{"formula": "Sr2MgZnN", "sg": "P4/mmm", "xc": "GGA-PBEsol", "mass per unit volume [g/cm^3]": 3.970, "average distance from each atom to its closest neighbor [Å]": 2.565, "unit-cell parameter a [Å]": 5.294, "length of lattice vector c [Å]": 4.163, "⟨d_NN⟩ (Mg site, 2-fold coordination) [Å]": 2.081}
{"formula": "In2GaAlP2As2", "sg": "Cm", "xc": "AM05", "remark": "doubtful: it includes the strain energy of another functional's geometry", "enthalpy of mixing ΔH_mix from the Cm end members In₃AlP₂As₂ and Ga₃AlP₂As₂ [meV/atom]": 20.21}
{"formula": "Li₄CuNBr₂", "sg": "Immm", "xc": "HISS", "remark": "doubtful", "harmonic average of the effective mass of holes over crystal directions [mₑ]": 1.214}
{"formula": "ordered In₀.₄Al₀.₆P", "sg": "R-3m", "xc": "MACE-MPA-0 (machine-learned potential)", "volume [Å³ per atom]": 18}
{"formula": "KBiSe₂", "sg": "R3m", "xc": "LDA", "ΔH_f [eV atom⁻¹]": -0.8}
{"formula": "BeB₂C₂", "sg": "Pnnm", "xc": "GGA-PBEsol", "volume [Å³ per atom]": 7}
{"formula": "ZrAgCd₂", "sg": "P4/mmm", "xc": "GGA-PBEsol", "DOS near E_F (about ±0.2 eV) [states/eV per atom]": 0.973, "mean carrier speed at the Fermi energy [10⁵ m/s]": 3.706, "polycrystalline shear modulus in the Voigt-Reuss-Hill approximation [GPa]": 31.23, "aggregate Young's modulus Y (VRH) [GPa]": 84.67, "C11 [GPa]": 113.3, "C12 [GPa]": 92.96}
{"formula": "Au₂Ga", "sg": "P6₃/mmc", "xc": "GGA-PBEsol", "ΔH_f [eV atom⁻¹]": -0.1}
{"formula": "Ta₂MnRu", "sg": "Fm-3m", "xc": "r²SCAN", "remark": "without LO-TO splitting", "highest Γ-point phonon frequency [cm^-1]": 238}
{"formula": "ordered Ta₀.₇₅Nb₀.₂₅W", "sg": "P4/mmm", "xc": "vdW-DF3-opt1", "DOS near E_F (about ±0.2 eV) [states/eV per atom]": 0.681}
{"formula": "In2S3", "sg": "R-3m", "xc": "r2SCAN+rVV10", "calculated band gap [eV]": 1.0, "observed": "In2S3 (β, I41/amd): band gap = 2.0 eV (direct)"}
{"formula": "Li₂ScBiTe₄", "sg": "P2/m", "xc": "SCAN", "harmonic average of the effective mass of holes over crystal directions [mₑ]": 0.239}
{"formula": "La2MnO4", "sg": "I4/mmm", "xc": "r²SCAN", "remark": "not the ground state", "volume [Å³ per atom]": 15}
{"formula": "Ca2ZrPbO6", "sg": "R3", "xc": "r²SCAN", "polycrystalline shear modulus in the Voigt-Reuss-Hill approximation [GPa]": 64.96, "aggregate Young's modulus Y (VRH) [GPa]": 168.9, "C11 [GPa]": 253.7, "C12 [GPa]": 120.5, "C13 [GPa]": 91.95, "C33 [GPa]": 179.7}
{"formula": "K5H4F", "sg": "R-3m", "case": "+1.2% shear strain between [0001] and [11-20]", "xc": "GGA-PBEsol", "calculated band gap [eV]": 3.3}
{"formula": "Sn4Se7S", "sg": "R3m", "xc": "rVV10", "bulk elastic modulus [GPa]": 31}
{"formula": "W3VN4", "sg": "P3m1", "xc": "GGA-PBEsol", "DOS near E_F (about ±0.2 eV) [states/eV per atom]": 0.731, "spin polarization P close to the Fermi level [%]": 2.33, "largest local magnetic moment (spin contribution) [μB]": 0.141}
{"formula": "VTa₂W₃", "sg": "P4/mmm", "case": "keeping the TiTa₂W₃ lattice", "xc": "HSE06", "DOS near E_F (about ±0.2 eV) [states/eV per atom]": 0.675}
{"formula": "Sb₂Te₂SeS", "sg": "P-1", "xc": "LDA", "polycrystalline shear modulus in the Voigt-Reuss-Hill approximation [GPa]": 13.43, "aggregate Young's modulus Y (VRH) [GPa]": 34.86, "highest Γ-point phonon frequency of the simulation cell [cm^-1]": 274.5, "enthalpy of mixing ΔH_mix from the C2/m end members SbTeSe and SbTeS [meV/atom]": 3.373, "ν (Hill average)": 0.298, "v_L (polycrystal) [km s⁻¹]": 2.763}
{"formula": "LiRuF₆", "sg": "P312", "xc": "r²SCAN", "remark": "without LO-TO splitting", "highest Γ-point phonon frequency [cm^-1]": 655}
{"formula": "AlZr₂Au₃", "sg": "P4/mmm", "case": "keeping the MgZr₂Au₃ lattice", "xc": "r²SCAN", "remark": "doubtful", "Drude ħω_p (c-axis component) [eV]": 4.697}
{"formula": "chalcopyrite MgSnAs2", "sg": "I-42d", "xc": "r²SCAN", "mass per unit volume [g/cm^3]": 4.402, "average distance from each atom to its closest neighbor [Å]": 2.617, "unit-cell parameter a [Å]": 6.087, "length of lattice vector c [Å]": 11.93, "average nearest-neighbor distance around Sn (CN = 4) [Å]": 2.619}
{"formula": "AuCu2Zn", "sg": "I-4m2", "xc": "optB86b-vdW", "DOS near E_F (about ±0.2 eV) [states/eV per atom]": 0.293, "mean carrier speed at the Fermi energy [10⁵ m/s]": 11.29}
{"formula": "NbMn4In", "sg": "F-43m", "xc": "rSCAN", "remark": "doubtful: it includes the strain energy of another functional's geometry", "ΔH_f [eV atom⁻¹]": 0.1}
{"formula": "TaZr2TiN4", "sg": "Pmm2", "xc": "GAM", "DOS near E_F (about ±0.2 eV) [states/eV per atom]": 0.392}
{"formula": "W₂V₂CN₃", "sg": "Pm", "xc": "r2SCAN+rVV10", "DOS near E_F (about ±0.2 eV) [states/eV per atom]": 0.379}
{"formula": "ScSb₃Se₂Te₄", "sg": "Pm", "xc": "HSE06+D3(BJ)", "remark": "doubtful", "electron band mass [mₑ]": 0.25}
{"formula": "AlBN₂", "sg": "R3m", "case": "(0001) biaxial strain, ε = +1%", "xc": "SOGGA11", "elastic strain energy [meV/atom]": 2.793, "average in-plane normal stress (+ tensile, − compressive) [GPa]": 5.737}
{"formula": "CdPb₃S₄", "sg": "Pm-3m", "xc": "BLYP", "remark": "doubtful: the cell and its end members may not have kept one structure", "enthalpy of mixing ΔH_mix from the Fm-3m end members PbS and CdS [meV/atom]": 39.59}
{"formula": "SrTi₂C₂", "sg": "I4/mmm", "xc": "HSE06", "ΔH_f [eV atom⁻¹]": -0.3}
{"formula": "monoclinic ZrO₂", "case": "pressurized to 10 GPa", "xc": "HSE03", "calculated direct band gap [eV]": 5.541, "observed": "ZrO2 (monoclinic, P21/c) at ambient pressure: smallest direct gap = 5.3 eV (electron energy loss spectroscopy)"}
{"formula": "Sr₃Bi₂", "sg": "R-3", "xc": "mBEEF", "remark": "doubtful: it includes the strain energy of another functional's geometry", "ΔH_f [eV atom⁻¹]": -1.0}